Compound; Space group; System; lab value; Functional; Remark; Computed band-gap energy [eV]
W2TiVO8; Immm; -; -; HSE06; not the ground state; 0.00
WO3; Pm-3m; -0.75% biaxial strain in the (001) plane; unstrained WO3 (phase not stated): band gap 2.8 eV (orthorhombic); HSE06@PBE; -; 2.19
chalcopyrite copper gallium diselenide; I-42d; (001)-plane biaxial strain: +1.5%, cell clamped out of plane; unstrained CuGaSe2 (chalcopyrite, I-42d): band gap 1.7 eV; LDA; doubtful: the gap is so narrow that the bands may be crossed or inverted; 0.02
Cr2Nb2C3Si; P3m1; -; -; LDA; -; 0.00
zinc telluride (ZnTe); F-43m; -; band gap 2.26 eV (bulk); HSE06@PBE; -; 1.91
SrAg2Al2; I4/mmm; on the lattice of SrAg2Sn2; -; r2SCAN; -; 0.00
InGaAl2N4; Pmm2; -; -; HSE06@PBE; -; 2.95
MgCdSn2O6; R3; ε_biax = +1% in the (0001) plane; -; HSE06@PBE; -; 3.21
tetragonal perovskite lead titanate; -; P = 2.5 GPa; -; GW (G0W0@LDA); -; 3.08
Li5ZrNAs2; P4/mmm; -; -; WC; -; 0.00
AuCu2; P-3m1; -3% uniaxial strain along [0001]; -; PW91+SOC; -; 0.00
Pb2HfTiO6; P4/mmm; keeping the Pb2HfZrO6 lattice; -; PBEsol; -; 1.49
CsLaZr2O6; Amm2; -; -; HSE06; doubtful: the step to a band edge, which was taken from another method's bands, may not hold here; 4.64
NaLiTaNbO6; R3; -; -; HSE06@PBE; -; 5.11
Sr2CaHf3O9; P4/mmm; P = 4.5 GPa; -; r2SCAN; -; 4.38
Ge4SSe3; Pm; -; GeS0.25Se0.75 (alloy, Pnma): band gap 1.27 eV (nanostructure, diffuse reflectance); HSE06@PBE; doubtful: the step to a band edge, which was taken from another method's bands, may not hold here; 1.31
CdHgSe2; R3m; on the lattice of CdHgS2; -; PBE+D3(BJ); -; 0.00
Ni3Sb; R-3m; -; -; LDA; -; 0.00
Sb2SeTe2; -; sheet, +1% uniaxial strain along a shortest lattice vector, other dimensions held; -; HSE06@PBE; -; 1.12
akimotoite (magnesium metasilicate); -; (0001)-plane biaxial strain: -3%, cell clamped out of plane; unstrained MgSiO3 (enstatite, Pbca): band gap 8.8 eV (300 K, normal-incidence specular reflectance); mBJ; -; 8.39
Hf2GeTiO8; Pm; -; -; HSE06; -; 4.99
HfWTi2Si4; Pm; +0.8% [100] uniaxial strain; -; AM05; -; 0.00
TaNbCrC3; Imm2; keeping the TaNbWC3 lattice; -; PBEsol; -; 0.00
LiHgPO4; Pnma; -; -; PBE0@PBE; -; 4.08